Simulation summary

tetragonal Ni2TiSc3 in P4/mmm, #123
functional: DFT-r2SCAN
ΔEf: -0.26 eV per atom

B2 AlIr in Pm-3m, #221
functional: PET-MAD-S 1.6 (machine-learned potential)
ΔEf: -1.05 eV per atom
measured: formation enthalpy -185.5 kJ/mol (powder, direct synthesis calorimetry)

ScInN2 in Cmmm, 1 + 1 superlattice
functional: PET-OMat-S (machine-learned potential)
ΔEf: -0.79 eV per atom

tetragonal GaScY2C in P4/mmm, #123
functional: DFT-r2SCAN
ΔEf: -0.69 eV per atom